Calculated properties

VASP (r2SCAN) gives strained GaP:Mg with N_Mg = 1.5×10¹³ cm⁻³ and ε = +0.6% an impurity ionization energy of 44.4 meV and a freeze-out temperature of 52.6 K. r2SCAN+rVV10 gives Ba2Pt (R-3m) a heat of formation of -0.7 eV atom⁻¹. r2SCAN+rVV10 predicts that orthorhombic Bi2Se3 (Pnma) has a V/N of 28 A^3/atom. Measurements on Bi2Se3 (Pnma) find a volume of 28.11 Å³/atom (diffraction). DFT (r2SCAN) predicts that Ir2Pt3Ga (C2/m) has a heat of formation of -0.1 eV atom⁻¹. r2SCAN+rVV10 gives CaAuSb (P63mc) a net magnetization of 0.0 μB/atom. DFT (PBE) gives the (010) surface of BaGe (Cmcm) a work function φ of 1.8 eV. DFT (PBEsol) predicts that ThIr (Cmcm) has a heat of formation of -0.9 eV atom⁻¹. PET-MAD, on structures that it relaxed and DFT didn't predicts that the (11-21) surface of YAgPb (P-62m) (remark: on the YPb side of (11−21), nearest to Pb and Y) has a dissociative adsorption barrier of gas-phase N2 (MLIP, on MLIP-relaxed structures) of 0.67 eV. r2SCAN+rVV10 predicts that H2Si2O3 (P321) has a V/N of 14 A^3/atom. In experiments on H2Si2O3 (R-3), the volume is 13.20 Å³/atom (diffraction). DFT (r2SCAN) gives Y2Co2Ga (Immm) a maximum local magnetic moment of 1.53 μ_B, a μ0M of 0.29 T, a Fermi-level spin polarization magnitude of 21 % and an energy of the lowest non-ferromagnetic order relative to the ferromagnetic state of 53 meV per magnetic atom. DFT (r2SCAN) predicts that TmPtAs (P63/mmc) has a V/N of 19 A^3/atom. VASP (PBEsol with hybrid band edges) gives phosphorus-doped CdTe with a dopant concentration of 10^17.75 cm⁻³, grown at 1000 °C and anion share 0.65 a log₁₀ of the free-hole density nh in cm⁻³ of 17.66, a log10 of the compensating charge density in cm⁻³ of 16.31 and a dopant supersaturation of -0.259 eV. DFT (PBEsol) gives AlIn3Sb4 deformed to −2% strain a formation energy with respect to the binary compounds of 4.7 meV/atom. DFT (r2SCAN) gives SrSm2S2F4 (I4/mmm) a heat of formation of -3.6 eV atom⁻¹. DFT (r2SCAN) predicts that BaRh3AlP2 (P4/nmm) has a calculated density of 7.03 g/cm³, an energy relative to competing phases of 39 meV/atom, an E_coh per atom of 5.18 eV atom⁻¹ and a density of states at the Fermi level of 0.52 per eV per atom. r2SCAN+U predicts that CaCrSi4O10 (P4/ncc) (remark: the magnetic order is undecided) has a maximum local magnetic moment of 3.02 μ_B, a μ0M of 0.00 T and an energy of the lowest non-ferromagnetic order relative to the ferromagnetic state of 0.0 meV per magnetic atom.